Computed values

[PBEsol] Na4TaNb3Se6Te2 in Cm: computed band gap = 0.46 eV
[mTASK] BN in P-6m2, no. 187: computed band gap = 6.32 eV [experiment: optical gap 6.04 eV (deep-UV cryogenic micro-photoluminescence of the exciton)]
[HSE06] ordered Cd0.8Hg0.2S0.4Te0.6 in Cm, no. 8: computed band gap = 1.03 eV
[MN15] O6SnSr4 in R-3c, no. 167: computed band gap = 6.06 eV
[HSE06] Br4NbOTl in C2, no. 5: computed band gap = 1.80 eV
[MS-B86bl] ordered GaP0.5Sb0.5 in Cm, no. 8: computed band gap = 0.54 eV
[HISS] CaO3Zr in Cmcm, no. 63: computed band gap = 5.46 eV
[HSEsol] Sn4GeTe5 in I4, (100) surface, 14.7 Å film (remark: doubtful: the k-mesh, or the interpolation on it, may be too coarse): computed band gap = 0.85 eV
[evGW0@r2SCAN] BaO3Sb in R-3, no. 148: computed band gap = 1.68 eV [experiment: BaO3Sb (breathing-distorted cubic perovskite, Fm-3m): smallest direct gap 2.54 eV (powder, 300 K, diffuse reflectance spectroscopy)]
[r2SCAN] Ga2MnO4(010) surface in C2/m, no. 12, t_film = 6.0 Å (remark: not the ground state): computed band gap = 1.06 eV
[HSE06] Pb4Se5Sr in Immm, no. 71: computed band gap = 1.42 eV
[HSE12s] O6TaTi2(11-20) surface in P-31m, no. 162, t_film = 9.9 Å: computed band gap = 1.83 eV
[HISS] Bi2Sb4Se4Te5 in Cm, no. 8, isolated sheet, N = 2 layers: computed band gap = 0.61 eV
[HISS] PbS2SeSn2(100) surface in Cmc21, no. 36, t_film = 11.3 Å: computed band gap = 1.41 eV
[HSE12s] Pd2Sn3Sr3 in C2/m, no. 12: computed band gap = 0.00 eV
[PBEsol+SOC] MnPdTe2 in R3m, no. 160: computed band gap = 0.00 eV